Calculated properties

InAl2AsSb2 (No. 8), (010) facet, t_film = 4.4 Å / PBE+D4 / electron affinity 3.68 eV
NiSi (No. 59), (001) facet, t_film = 9.4 Å / PET-OMat-S (machine-learned potential) / surface energy 1.90 J/m2
Ge2SiC (P3m1), (11-20) surface, 7.2 Å film / PET-OMAD-S (machine-learned potential) / surface energy 0.81 J/m2
Ti4InAlC2 (P-6m2), Zn substituting for Al, 1 in 4 / PBE+rVV10L / density of states within about 0.4 eV of the Fermi level 0.410 states/eV per atom
Al3In5O12 (P1) / SevenNet-0 (machine-learned potential) / formation energy -2.05 eV/atom
Ga2AsSb (Cm) / DFT-PBEsol / volume 25.6 Å³/atom
beta-CoAl / DFT-PBEsol / volume 11.2 Å³/atom
Sr4SeS3 (Pm-3m) / DFT (LDA) / formation energy -2.26 eV/atom
α-SnSe (No. 62), atomically thin sheet, 2-layer-thick film / HSE06@PBE / electron affinity 3.38 eV [observed: SnSe (orthorhombic (GeS-type, Pnma)): electron affinity 4.03 eV ((100) face, photoemission plus optical absorption)]
BaGaBO3H2 (No. 176), Ge dopant on a B site, dopant: Ge, 25% / PBE0@PBE / calculated gap between filled and empty levels 1.909 eV / net spin moment of the cell 1 μB / largest spin moment on one atom 0.139 μB
Ti6CN5 (No. 10) / DFT (LDA) / density of states within about 0.4 eV of the Fermi level 0.396 states/eV per atom
Sn2PtS3Se3, atomically thin sheet / HSE06@PBE / calculated widest gap near the Fermi level 1.780 eV / calculated gap between filled and empty levels 1.780 eV
Nb2W2S7Se (P3m1), neutral S vacancy (site 4 of 7), 36-atom cell / PBE+D3(BJ) / mean outward shift of the defect site's first shell of neighbours -0.008 Å / largest shift of a host atom 0.042 Å
CsCl-type MgPd (Pm-3m), neutral Pd vacancy, 32-atom cell / DFT-PBEsol / density of states within about 0.4 eV of the Fermi level 0.364 states/eV per atom
In2Ga3Sb5 (P1), neutral In vacancy (site 1 of 2), 30-atom cell / DFT-r2SCAN (remark: doubtful: the moment doesn't fit the electron count, so bands are partly filled on this k-mesh) / net spin moment of the cell 0.775 μB / largest spin moment on one atom 0.092 μB
BN (No. 187), atomically thin sheet, 4-layer-thick film / vdW-DF-cx / cleavage energy 0.57 J/m2
HfSnO4 (No. 216), neutral vacant Hf site, 24-atom cell, chemical potentials of the pure elements / DFT-PBE / formation energy 17.57 eV
TaWCN (Pmm2), P substituting for C, 1 in 8 / MACE-MPA-0 (machine-learned potential) / substitution energy 0.58 eV
InGaSSe (No. 160), atomically thin sheet, 3-layer-thick film / PBE0@PBE (remark: doubtful) / ionization potential 6.90 eV
ordered Sn0.5Ge0.5O2 (No. 65), (010) facet, t_film = 6.6 Å / HSE06@PBE / calculated band gap 2.87 eV
TiSb2 (I4/mcm), Ge substituting for Sb, 1 in 16 / DFT-PBEsol / substitution energy 0.30 eV
RuMnO4 (No. 65), (010) facet, t_film = 6.4 Å / DFT-PBE (remark: doubtful) / work function 6.34 eV
tetragonal LiInO2, (100) facet, t_film = 8.7 Å / PBE+rVV10L (remark: doubtful: it includes the strain energy of another functional's geometry) / surface energy 0.83 J/m2
InGaSc6N8 (No. 42) / DFT (LDA) (remark: doubtful: it includes the strain energy of another functional's geometry) / formation energy -1.71 eV/atom